Benchmark for C6H8N2O6 (C2/c)

Volume. Calculations give 8.56 Å³/atom with r²SCAN+rVV10. Measurements give 9.18 Å³/atom (123 K, diffraction).